First-principles data

Formula & Space group & System & Method & Remark & Result & expt. \\
\hline
In2Ga3Al3N8 & Pm & - & DFT (PBEsol) & - & volume 12.0 Å^3/atom & - \\
K2TaNbO6 & Pm & neutral O vacancy (site 1 of 5), 30-atom cell & DFT (PBEsol) & - & average outward movement of the atoms coordinating the defect site 0.157 angstrom; max. displacement of host atoms 0.232 angstrom & - \\
ZrSiO4 & Imm2 & Sb substituting for Zr, under -1.5% of biaxial strain in the (110) plane (on the ordered crystal's own axes), 25% Sb & PBE0 & - & calculated electronic gap between occupied and empty levels 2.764 eV; net spin magnetization integrated over the cell 1 Bohr magnetons; highest spin magnetic moment among all atomic sites 0.209 Bohr magnetons & - \\
3R-ZrCl2 & R3m & sheet, 3 layers & HSE06@PBE & - & E$_{vac}$ − E$_{CBM}$ 2.67 eV & - \\
MoCoSi (1 1 0) & #216 & film thickness 7.8 Å & DFT (PBEsol) & - & magnetic moment per atom 0.00 μB per atom & - \\
CaBaHfZrO$_6$ & #6 & - & DFT (PBEsol) & - & volume 13.9 Å^3/atom & - \\
Cd$_2$SeTe & #156 & - & PBE0@PBE & - & calculated smallest valence-to-conduction band gap at the same k-point 1.544 eV & - \\
HfZr2N3 & P-3m1 & (10-10) surface, 5.5 Å film & DFT-LDA & doubtful: it includes the strain energy of another functional's geometry & γ$_{surf}$ 3.19 J m-2 & - \\
WGeSi & #63 & - & DFT (PBEsol) & - & a 4.608 angstrom; unit-cell edge length b 8.005 angstrom; c 4.602 angstrom & - \\
Mg2ZnSi3N6 & Cm & (010) surface, 9.2 Å film & MACE-MPA-0 (machine-learned potential) & - & γ$_{surf}$ 1.12 J m-2 & - \\
cubic dilithium sulfide (1 1 1) & - & film thickness 16.5 Å & HSE03 & - & calculated smallest valence-to-conduction band gap at the same k-point 4.204 eV & - \\
zinc tin trioxide & #155 & neutral Zn on the Sn site ($\mathrm{Zn_{Sn}}$), calculated in a cell of 40 atoms & PW91 & - & calculated electronic gap between occupied and empty levels 0.000 eV & - \\
Janus SnSSe & #156 & neutral S monovacancy ($\mathrm{V_{S}}$), 27-atom cell, chemical potentials of the pure elements & DFT-LDA & doubtful: it includes the strain energy of another functional's geometry & energy of formation 1.76 eV & - \\
trigermanium tetranitride & #159 & neutral N monovacancy ($\mathrm{V_{N}}$) (site 1 of 4), calculated in a cell of 28 atoms & DFT-LDA & doubtful & net spin magnetization integrated over the cell 0.000 Bohr magnetons; highest spin magnetic moment among all atomic sites 0.000 Bohr magnetons & - \\
HfSSe & - & atomically thin sheet & r2SCAN meta-GGA & doubtful & E$_{vac}$ − E$_{CBM}$ 4.89 eV & - \\
Sc$_4$InN$_5$ (1 0 0) & #12 & film thickness 18.4 Å & r2SCAN+D3(BJ) & - & E$_{vac}$ − E$_{CBM}$ 3.26 eV & - \\
InAlN2 & R3m & (11-20) surface, 5.0 Å film & LAK & - & ionization energy 5.12 eV & - \\
yttrium sesquioxide (0001) & #167 & film thickness 10.1 Å & HSE06@PBE & - & calculated electronic band gap 3.79 eV & bulk Y2O3 (Ia-3): band gap = 5.6 eV (approximate) \\
Sr$_5$Al$_9$ & #166 & - & DFT (PBE) & - & volume 25.4 Å^3/atom & volume = 25.47 Å³/atom (diffraction) \\
1T-hafnium(IV) sulfide & #164 & atomically thin sheet, number of layers: 5 & HSE06@PBE & - & ionization energy 6.77 eV & - \\
zinc gallium sulfide & - & thin (101)-oriented layer, approximately 9 Å thick, indexed in the ordered unit cell, with O on the outermost S sites & DFT-LDA & - & E$_{vac}$ − E$_{CBM}$ 4.54 eV & - \\
1T-titanium(IV) selenide & #164 & Al substitutional on Ti ($\mathrm{Al_{Ti}}$), 1 out of 9 & optB88-vdW & - & near-Fermi-level density of states (DOS, window half-width ≈ 0.4 eV) 0.273 states/eV per atom & - \\
Mg4As2BrCl & P2/m & - & HSE06@PBE & - & calculated electronic band gap 1.39 eV & - \\
Nb$_3$As & #223 & - & r2SCAN meta-GGA & - & heat of formation -0.44 eV per atom & - \\